Crystal & Symmetry & System & Functional & Remark & Result & measured \\
\hline
a free-standing (111) film of 8 cation layers cut from polar orthorhombic (Pca21) Hf0.5Zr0.5O2 & - & polar axis c, Hf and Zr in alternate planes, with 1 × (F⁻ added on the positive face and O replaced by F on the negative face) per 45 Å² cell & r2SCAN+rVV10 & not checked against measurements & average bond length of 4-fold coordinated O at the negative polar surface 2.18 Å; average Bader charge of O bonded to 4 cations at the negative polar face -1.33 e & - \\
4H-SiC & #186 & migration of the Ge interstitial, path: the lowest for long-range travel within one plane, charge 0 & DFT-PBEsol & not checked against measurements & activation energy for migration 1.59 eV & - \\
gas-phase dissociative electron attachment e⁻ + InMe2(SMe) → InMe(SMe)⁻ + CH3 & - & - & B2GP-PLYP-D3(BJ)//ωB97X-D3(BJ) & not checked against measurements & minimum energy thermochemically required for the reaction at 0 K 0.74 eV & - \\
H–Si(100)(2×1) with one Si–H bond per dimer atom & - & band of the C-H stretch of CH bonded to two C and Ru (5 modes per cell) at the reacting site after the step Si-H* + RuCp2 → Si-Ru(C5H5)* + CpH, cell covering 1.2 square nanometres & DFT-PBEsol & not checked against measurements; the product may have lower forms & absolute IR intensity A per cell (E-field perpendicular to the surface) 0.5 km/mol & - \\
amorphous oxide with a metal composition of In:Ga:Zn = 5:1:6 & - & hydroxyl's O at interstitial H (charge +1) & r2SCAN with half a core hole & such values missed their lab check; a learned potential made the glass; some sites include a lasting rearrangement of the glass & average oxygen K-edge X-ray absorption threshold of 16 sites, taken where the cross section reaches 0.25 Mb with 1 eV broadening and calibration against the measured peak of ZnO 533.24 eV; O K-edge XAS leading-edge position at a cross section of 0.25 Mb, minimum over 16 absorbing sites, with 1 eV broadening and energies calibrated to the measured ZnO peak 532.51 eV; upper end of the range of oxygen K-edge onsets across 16 sites (defined at 0.25 Mb, 1 eV spectral broadening, energy axis calibrated with the measured ZnO peak) 533.79 eV; 1σ(E$_{onset}$) for O K-edge absorption over 16 sites 0.41 eV; mean O K-edge absorption threshold energy over the 8 sites coordinated to 2 In and 1 Zn (defined at 0.25 Mb, 1 eV broadening, energy axis calibrated on the measured ZnO peak) 533.18 eV; mean O K-edge absorption threshold energy over the 5 sites coordinated to 1 In and 2 Zn (defined at 0.25 Mb, 1 eV broadening, energy axis calibrated on the measured ZnO peak) 533.33 eV & - \\
gas-phase reaction BH2OH → BHO + H2 & - & - & optB88-vdW//PBE0-D3(BJ) & the same calculation in ωB97M-V missed its lab check on main-group barriers & one-step enthalpy of activation, 298 K 209.9 kJ/mol & - \\
amorphous SnO2 & - & - & TASK & a learned potential made the glass; not checked against measurements & average effective mass of electrons 0.275 m_e & - \\
gaseous ZrF2(OH)2 & - & name: difluorodihydroxozirconium & B2GP-PLYP-D3(BJ)//ωB97X-D3(BJ) & not checked against measurements; the ion is at best metastable; a dipole-bound anion wouldn't show in this basis & adiabatic electron affinity -0.13 eV & - \\
hydroxylated hexagonal La$_2$O$_3$(0001) (10.0 OH/nm²) & - & N atom (in C4H12HfN2; bonded to 2 C and Hf; one of 2 alike) of the adsorbed product of the step O-H* + O-Hf(NMe2)3* → (O)2Hf(NMe2)2* + HNMe2 (earlier: Hf(NMe2)4 binds at O-H and loses NMe2 as HNMe2), surface concentration Γ = 0.83 nm⁻² & r2SCAN+rVV10 & one of several forms of this termination; the surface is metastable, as it has a lower form; the product may have lower forms & N–C bond length 1.44 Å; N–Hf bond length 2.10 Å; height h above the top non-H atom of the adsorbate-free slab 2.8 Å & - \\
neutral I atom interacting with a neutral W atom in vacuum & - & lowest electronic state found, interaction energy divided by the bare nuclear Coulomb repulsion & scalar-relativistic r2SCAN & not checked against measurements & screening function at an interatomic distance of 0.9 Å 0.00771; screening function at an interatomic distance of 1 Å 0.00550; screening function at an interatomic distance of 1.1 Å 0.00395 & - \\
interstitial oxygen in amorphous InGaZnO$_4$ quenched at 270 K/ps & - & site where it relaxes to a peroxide ion in the 0 charge state, with one O coordinated to Zn at 1.91 and 1.98 Å and the other to Ga at 1.91 Å and Zn at 2.16 Å & DFT-HSE06 & a learned potential made the glass; not checked against measurements, and a related check on crystals missed; the RPA puts such levels lower in energy; one site in one model & E$_c$ − ε(0/2-) 1.04 eV & - \\
neutral Se atom interacting with a neutral Au atom in vacuum & - & state: lowest found, energy reference: free atoms & scalar-relativistic r2SCAN & not checked against measurements & interaction energy ΔE$_{int}$ at 0.8 Å 574.3 eV; interaction energy ΔE$_{int}$ at 0.9 Å 353.2 eV; interaction energy ΔE$_{int}$ at 1 Å 218.8 eV; interaction energy ΔE$_{int}$ at 1.1 Å 135.3 eV; interaction energy ΔE$_{int}$ at 1.2 Å 83.86 eV; interaction energy ΔE$_{int}$ at 1.3 Å 51.86 eV & - \\
SiO$_2$ (amorphous, Si-CH$_3$ coverage 4.1 nm⁻²) & - & etch step (*O)3Si(CH3) + HF(g) → (*O)2SiF(CH3) + *OH (HF breaking the Si-O back bond), reacting Si initially has nearest neighbors O at 1.62, 1.64 and 1.67 Å and C at 1.85 Å and loses its bond to the one at 1.62 Å, 1.45 nm² cell & rev-vdW-DF2//r2SCAN+rVV10 & not checked against measurements; may include the release of crowding strain; one patch of a glass that a learned potential made; one site of one small amorphous model & ΔE (separated reactants → product) -0.15 eV & - \\
an isolated pair of neutral He and S atoms & - & lowest electronic state found, relative to the separate atoms & scalar-relativistic CCSD(T) & not checked against measurements & interaction energy ΔE$_{int}$ at 0.6 Å 63.74 eV; interaction energy ΔE$_{int}$ at 0.7 Å 35.68 eV; interaction energy ΔE$_{int}$ at 0.8 Å 20.22 eV; interaction energy ΔE$_{int}$ at 0.9 Å 11.70 eV; interaction energy ΔE$_{int}$ at 1 Å 7.039 eV; interaction energy ΔE$_{int}$ at 1.1 Å 4.507 eV & - \\
AlN(0001) with three NH$_2$ and one NH$_3$ per four surface Al atoms & - & reaction N-H* + MoOF4 → N-MoOF3* + HF, 1.00 nm² periodic slab, gas held at 10 Pa & transition-state theory on optB88-vdW//r2SCAN+rVV10 & r2SCAN+rVV10 missed its lab check on sticking probabilities; an unconfirmed saddle; other bonds change too; the polar slab has an unscreened field; the saddle may be that of another motion; with estimated vibrations & decadic logarithm of the reverse reaction rate constant, k in s⁻¹, at 250 °C 3.3; log10 of the reaction probability at 250 °C -2.0 & - \\
Mo at the Σ11 (113)[1-10] symmetric tilt grain boundary in fcc Rh & - & one solute atom per 0.84 nm² & DFT-PBEsol & only its sign in r2SCAN was checked against measurements & free-surface minus interface segregation energy per solute atom (Rice-Wang, negative = embrittling), with the most stable site on either fracture surface -0.06 eV & - \\
HfO$_2$:Mg (Pca2₁, 3.12% cation-site substitution, 1.56% of O sites vacant for charge balance) & - & no applied stress, one SQS realization with cell contents Hf$_{31}$MgO$_{63}$ & DFT-HSE06 & not checked against measurements & cell length a 5.238 Å; lattice constant b 5.032 Å; c-axis lattice constant 5.072 Å & - \\
clean RuAl(110) surface & - & Ta atom (bonded to 5 F, and to 2 Ru and Al of the surface) of intact adsorbed TaF5, surface concentration Γ = 1.00 nm⁻² & r2SCAN+rVV10 & - & shortest Ta–F bond length 1.87 Å; longest Ta–F bond length 2.13 Å; Ta–Ru bond length to the surface 2.71 Å; Ta–Al bond length to the surface 3.16 Å; height h above the top non-H atom of the adsorbate-free slab 2.3 Å & - \\
amorphous Al2O3 with 7.2 OH per nm² & - & reaction Mo(CO)6 → Mo(CO)5* + CO at a full inhibitor layer of isopropanol (bound by iPrOH + OH* → C3H7O* + H2O; 3.6 per nm²), 1.11 nm² cell, gas at 10 Pa & transition-state theory on r2SCAN+rVV10 & not checked against measurements; a surface atom is drawn up, over an unknown barrier; from a constrained structure, not a true saddle; one patch of a glass that a learned potential made; the slab has a lower form; with estimated vibrations & log10 of the frequency factor for reaction of the adsorbed molecule in s⁻¹ at 250 °C 12.3; lg(k/s⁻¹) for the reaction starting from the adsorbed state, 250 °C -30.5 & - \\
Ni$_2$Al$_3$ & #164 & Si$_{Al}$ defect, aluminum site, Wyckoff 1a & DFT-r2SCAN & - & relaxation volume in a 180-site supercell -3.1 Å³; minimum interatomic distance between the defect atom and Ni 2.35 Å; Bader charge of the Si defect atom 0.14 e & - \\
•Ga≡N3 defect near the interface of Si$_3$N$_4$ on polar-face GaN & - & 0.6 Å into the GaN from interface 1, the Ga face, (0001), of GaN against Si3N4, total charge +1, reaction: Ga-H + H on an anion → bare Ga + H2 & DFT-r2SCAN & one path at one site in one model; not checked against measurements & energy of the reaction's starting state measured from an isolated uncharged dangling bond, H$_2$ in vacuum and a hole at the GaN valence-band top -0.97 eV; activated-complex energy relative to an isolated uncharged dangling bond, H$_2$ in vacuum and a hole at the GaN valence-band top -0.70 eV; final-state energy relative to the isolated neutral dangling bond, gas-phase H$_2$ and a hole at the GaN VBM -1.61 eV & - \\
the reaction Co(CO)3(NO)* → Co(CO)3* + NO* on Al/Co-terminated CoAl(110) & - & - & RPBE//rev-vdW-DF2 & this method puts whole depositions too far uphill & energy change of the surface reaction, each species adsorbed on its own -1.07 eV & - \\
Cl-for-Si substitution at the CoSi$_2$(111)/3C-SiC(111) coincidence-lattice interface with Si/Si terminations & - & areal solute density 1/1.10 nm⁻², commensurate 9:13 surface cells, θ = 13.9°, ε(SiC) = 1.5%, 1.5% & DFT-r2SCAN & this method missed its lab check; an idealized interface, with no sites tried inside the SiC; includes a transfer of charge that parted faces wouldn't have & change in Griffith work of interfacial separation per solute atom (Rice-Wang, negative if embrittling), solute on the SiC fracture surface -3.01 eV; W$_{sep}$(segregated) − W$_{sep}$(clean) per unit area, solute on the SiC fracture surface -0.44 J/m2 & - \\
MoIr3 & P63/mmc & - & DFT-r2SCAN & - & cell length a 5.503 Å; c lattice constant 4.388 Å & a = 5.487, c = 4.385 Å (polycrystal, X-ray powder diffraction) \\
product-complex minimum on the gas-phase potential energy surface for MoOF$_4$ + SiH(NH$_2$)$_3$ → MoH(O)F$_3$ + SiF(NH$_2$)$_3$ & - & singlet; second reactant: a molecular model of a hydride on nitride; surface modeled: silicon nitride & ωB97X-D3(BJ) & - & r(Mo–F) of the scissile bond 3.86 Å; Mo-F Mayer bond order (bond broken by the reaction) 0.00; r(Si–H) of the scissile bond 2.85 Å; Si-H Mayer bond order (bond broken by the reaction) 0.00; r_Mo–H (bond formed during the reaction) 1.69 Å; Mo–H Mayer BO (bond made in the reaction) 0.92 & - \\
beta-Ga2O3 & C2/m & Se on O's site, threefold (two octahedral Ga neighbors) O site, neutral, 1e20 defects/cm³, axes b < c < a & HSE06 (partly with r2SCAN force constants) + T-matrix and Boltzmann transport & the same calculation in r2SCAN missed its lab check & a-axis phonon thermal conductivity at room temperature 11.1 W/m·K; lattice thermal conductivity along the b axis at room temperature 16.7 W/m·K; lattice thermal conductivity κ$_L$ along c* at room temperature 14.9 W/m·K & - \\
Ga DB (As_2O back-bonded) near Al$_2$O$_3$/In$_{0.5}$Ga$_{0.5}$As(001) with cation termination & - & 0.5 Å into the In0.5Ga0.5As from interface 2, the lower cation-terminated (001) face of In0.5Ga0.5As against Al2O3, total charge 0, reaction: Ga-H + H′2 → Ga-H′ + HH′ & RPBE + transition-state theory with a kT/h prefactor & one path at one site in one model; not checked against measurements & common logarithm of the zero-point-corrected back-reaction rate in s⁻¹ at 125 °C 5.5; common logarithm of the zero-point-corrected back-reaction rate in s⁻¹ at 400 °C 8.8 & - \\
In-for-Sn substitution in a freestanding monolayer of SnO & - & - & r2SCAN+rVV10 + spin-orbit coupling & an unsure charge correction; such values missed their lab check & ε(-/2-) − E$_v$ 4.12 eV; E$_c$ − ε(-/2-) -0.71 eV; (-1/-2) transition level referenced to vacuum -1.74 eV & - \\
S at the symmetric (10-12)[1-210] tilt GB in Ru (hcp) & - & with 1.46 solute atoms per square nanometre & RPBE & the same calculation in r2SCAN missed its lab check & minimum segregation energy over all sites, relative to the most stable bulk Ru site (negative if bound) -1.32 eV & - \\
Mo(110) (clean surface) & - & reaction Mo(PhEt)2 → C16H19Mo* + H* (by C-H scission; Mo(PhEt)2 = bis(ethylbenzene)molybdenum) at a full inhibitor layer of butanethiol (bound by BuSH → C4H9S* + ½ H2; 5.9 per nm²), less one molecule per cell,, cell footprint 1.54 nm² & r2SCAN+rVV10 & an unconfirmed saddle & TS bond length of the reacting C–H pair 1.60 Å; TS bond length of the reacting H–Mo pair 1.82 Å; TS bond length of the reacting C–Mo pair 3.17 Å & - \\
SiBr$_2$CH$_3$(a) → SiBrCH$_3$(a) + Br(a) on the Si-terminated (112) face of the tetragonal polymorph of WSi$_2$ & - & - & harmonic transition-state theory on RPBE//rev-vdW-DF2 & no saddle, as the path falls straight to the products & log10 of the rate constant of the forward reaction in s⁻¹ at 200 °C 4.6; log10 of the rate constant of the forward reaction in s⁻¹ at 300 °C 5.9; log10 of the rate constant of the forward reaction in s⁻¹ at 400 °C 6.9; log10 of the reverse rate coefficient in s⁻¹ per surface site at 300 °C, for unit coverages of the reacting species 3.6 & - \\
chlorine at the coincidence-lattice interface of copper (111) with the (0001) face of β-phase Si$_3$N$_4$ & - & areal solute density 1/0.50 nm⁻², commensurate 9:1 surface cells, θ = 0°, ε(Si$_3$N$_4$) = -0.3%, -0.3% & DFT-PBEsol & the same calculation in r2SCAN missed its lab check; an idealized interface, with no sites tried inside the Si3N4; the conductor would break within itself first; the fracture surfaces are metastable & ΔW$_{sep}$ per solute atom (Rice-Wang), solute on the Cu fracture surface, negative for embrittlement -2.83 eV & - \\